Experiment gives Al2CdSe4 (I-4) a volume of 25.20 Å³/atom (diffraction). With PET-OMat-S (machine-learned potential), we obtain for spinel Al₂CdSe₄ an average volume per atom of 23.6 Å³/atom.
As measured, Mg0.5Zn0.5O (alloy, P63mc) has a band gap of 4.5 eV (film). Calculations on ordered Mg₀.₅Zn₀.₅O (P3m1, No. 156) ((0001)-plane biaxial strain: +3.6%, cell clamped out of plane) with LDA (VWN) yield a calculated E_g (direct) of 1.506 eV.
In the lab, HfSiO4 (amorphous) shows a static permittivity of 11. With PBEsol, we obtain for hafnium silicate (P-6m2, No. 187) a static dielectric constant ε_0 of 3.9.
With PBEsol, we obtain for FeTi₂S₄ (C2/m, No. 12) (ε_biax = +2% in the (001) plane) (remark: doubtful: the average over energy may be far from the value at the Fermi level itself, and can even change the other way) a DOS near E_F (about ±0.2 eV) of 0.562 states/eV per atom.
In the lab, unstrained PbTiO3 (perovskite, P4mm) shows a density of 8.014 g/cm³ (from unit-cell volume). In the lab, unstrained PbTiO3 (tetragonal perovskite, P4mm) shows a = 3.902, c = 4.156 Å (single crystal, 298 K, neutron diffraction). Calculations on tetragonal PbTiO3 (P4mm) (+2% biaxial strain in the (110) plane) with PBEsol yield a lattice parameter along the a axis of 3.895 Å, a c-axis lattice parameter of 4.274 Å, a mass density of 7.766 g/cm³, an average nearest-neighbor distance ⟨d_NN⟩ of 1.998 Å, a shortest Pb–neighbor distance in the first coordination shell of 2.499 Å and a distance from lead to the furthest atom in its first coordination sphere of 2.853 Å.
Calculations on TaNb2C3 (Cm) with PET-MAD-S 1.6 (machine-learned potential) yield an E_f of -0.34 eV per atom.
With r2SCAN, we obtain for MgCdSn2O6 (Cm) (-3% uniaxial strain along [100]) (remark: doubtful) a directional harmonic mean hole mass ⟨1/m_h*⟩⁻¹ of 4.802 m0.
Calculations on AgAlB4C4 (P2/m) (+1% uniaxial strain along [001]) with PBE yield an average volume per atom of 9.7 Å³/atom.
Calculations on Pd₇Cu₃ (C2, No. 5) with PET-OMat-S (machine-learned potential) yield a lowest zone-centre optic mode frequency (negative when imaginary) of 76.57 cm^-1.
In the lab, TiO2 (phase not stated) shows a formation enthalpy of -944.7 kJ/mol (298 K). With LDA, we obtain for titanium dioxide (Pnma, No. 62) (remark: doubtful: it includes the strain energy of another functional's geometry) an E_f of -3.33 eV per atom.
Calculations on BaFe₂SnO₆ (P4/mmm, No. 123) with PET-OMat-S (machine-learned potential) (remark: without LO-TO splitting) yield a maximum zone-center phonon frequency (no LO-TO splitting) of 562 cm^-1.
When MnFeCoNi (fcc, Fm-3m) is measured, the saturation moment per atom is 0.19 μB (as-cast, not at 0 K). Calculations on MnFeCoNi (Amm2, No. 38) with PBEsol yield a net magnetization of 2.12 μB/atom.